Simulation summary

r2SCAN meta-GGA gives K2ZnSb(SH)S3 in P-1 a calculated minimum vertical gap between the valence and conduction bands of 3.21 eV and a calculated band gap including spin-orbit coupling of 3.11 eV.
r²SCAN+U gives SrMn(PO4)2 in C2/m a calculated minimum vertical gap between the valence and conduction bands of 2.14 eV.
r²SCAN+rVV10 gives BaY<sub>2</sub>Se<sub>4</sub> in #62 a calculated minimum vertical gap between the valence and conduction bands of 1.73 eV.
r2SCAN meta-GGA gives MgZnO2 in I-42d a calculated minimum vertical gap between the valence and conduction bands of 2.57 eV. Measurements on MgZnO2 (alloy, P63mc) find a band gap of 4.5 eV (film).
r²SCAN+rVV10 gives MgPSe2S in C2/m a calculated minimum vertical gap between the valence and conduction bands of 2.55 eV.
r²SCAN+rVV10 gives SrCa<sub>5</sub>Te<sub>6</sub> in #12 a calculated minimum vertical gap between the valence and conduction bands of 2.62 eV and a calculated band gap including spin-orbit coupling of 1.64 eV.
r2SCAN meta-GGA predicts that Ca2CdP2 in Cmc21 has a calculated minimum vertical gap between the valence and conduction bands of 1.72 eV. Experiment gives it an optical gap of 1.98 eV (at an unstated temperature, by optical measurements).
r2SCAN meta-GGA predicts that Tl<sub>2</sub>PaF<sub>7</sub> in #15 has a calculated minimum vertical gap between the valence and conduction bands of 3.40 eV and a calculated band gap including spin-orbit coupling of 3.19 eV.
r²SCAN+U predicts that FeTiO<sub>3</sub> in #9 has a calculated minimum vertical gap between the valence and conduction bands of 1.78 eV.
r2SCAN meta-GGA gives NdOBr in #129 (remark: 4f levels left out) a calculated minimum vertical gap between the valence and conduction bands of 4.96 eV.
r²SCAN+rVV10 predicts that BaAu<sub>2</sub>SiTe<sub>4</sub> in #23 has a calculated minimum vertical gap between the valence and conduction bands of 0.24 eV and a calculated band gap including spin-orbit coupling of 0.22 eV.
r2SCAN meta-GGA gives CaN in #12 a calculated minimum vertical gap between the valence and conduction bands of 0.64 eV.